Simulation summary

La3Au3Sb4 [I-43d], Bi_Sb, site fraction 1/16 by DD-r2SCANH => calculated widest gap in the density of states around EF 0.955 eV, calculated HOMO-LUMO gap 0.955 eV [expt.: undoped La3Au3Sb4 (I-43d): band gap 0.15 eV (polycrystal, optical reflectivity)]
TiGeO4 [I41/a] by MACE-MPA-0 (machine-learned potential) => elastic tensor component C44 13.03 GPa, Poisson's ratio (Voigt–Reuss–Hill average) 0.385
MgY2Rh3 [P-3m1], (10-10) surface, 12.1 Å film by DFT (r2SCAN) => surface energy γ 1.62 J m⁻²
Rb2PbTe2 [Ibam], neutral V_Pb, pure-element reservoirs, 30-atom supercell by hybrid DFT (HSE06) (remark: doubtful: it includes the strain energy of another functional's geometry) => energy of formation 1.06 eV
Zn4S2SeTe [Pm], -2.4% in-plane biaxial strain, (001)-oriented (hexagonal parent {10-10}) by LMBJ => calculated widest gap in the density of states around EF 1.938 eV, calculated HOMO-LUMO gap 1.938 eV
rhombohedral bismuth ferrite, Zn_Bi, site fraction 1/6 by DFT (PBEsol) (remark: doubtful: the cell isn't fully relaxed) => total magnetic moment per cell 1 μ_B, largest local magnetic moment (spin contribution) 3.551 μ_B
Fe6Ga(0001) slab [R-3m], 17.1 Å thick by hybrid DFT (HSE06) => calculated band-gap energy 0.00 eV
ZrIn3, (100)-oriented film, ca. 11 Å thick, outermost indium exchanged for lead by vdW-DF3-opt1 => near-Fermi-level density of states (DOS, window half-width ≈ 0.2 eV) 0.529 states/eV per atom
4Ha-tantalum diselenide, nanosheet, 3-layer-thick film by rev-vdW-DF2 (remark: doubtful: the cells may differ in a second way, such as a distortion that only some of them made, so their differences needn't come from the stated change) => workfunction 5.67 eV [expt.: TaSe2 (P63/mmc): work function 5.5 eV (film, 4 layers, in-situ ultraviolet photoemission)]
LiAgPb2Cl6 [R3] by DFT (PBEsol) => calculated widest gap in the density of states around EF 3.230 eV, calculated HOMO-LUMO gap 3.230 eV
Ge2Si3C5 [Imm2], nanosheet, number of layers: 1 by DFT (PBEsol) => near-Fermi-level density of states (DOS, window half-width ≈ 0.2 eV) 0.126 states/eV per atom
Ni2CuAl3 [P21/m], neutral Cu-on-Ni antisite (site 1 of 2), 24-atom cell by HISS => near-Fermi-level density of states (DOS, window half-width ≈ 0.4 eV) 0.199 states/eV per atom
D019 Ti3In [P63/mmc], (10-10) surface, 10.1 Å film by PET-OMat-S (machine-learned potential) => surface energy γ 1.47 J m⁻²
Mg5Rh6Cu [C2/m], Au_Rh (next to 2 Cu, 6 Mg and 6 Rh), site fraction 1/12 by DFT (r2SCAN) => near-Fermi-level density of states (DOS, window half-width ≈ 0.4 eV) 0.690 states/eV per atom
In2PAs [Cm], (010) surface, 4.2 Å film by r2SCAN+D3(BJ)-ATM (remark: doubtful: it includes the strain energy of another functional's geometry) => surface energy γ 0.61 J m⁻²
GaAl4P4As [Cm], (010) surface, 5.8 Å film by DFT (PBEsol) => ionization potential 5.55 eV